DFT results

AlGaNAs (P3m1) (pressurized to 6 GPa) was studied in LDA, where its volume per atom equals 15.2 Å3/atom.
Within HSE, RhBaGeSi2 (I4mm) is found to have a volume per atom of 19.7 Å3/atom.
As measured, InTe (Fm-3m) has a volume of 29.22 Å³/atom (diffraction). InTe (P-1) was studied in rVV10, where its volume per atom equals 33.4 Å3/atom.
Experimentally, unstrained Ag4SrSb2 (R-3m) has a volume of 23.19 Å³/atom (295 K, diffraction). Ag4SrSb2 (R-3m) (+1% uniaxial strain parallel to [11-20]) was studied in HSE, where its volume per atom equals 23.9 Å3/atom.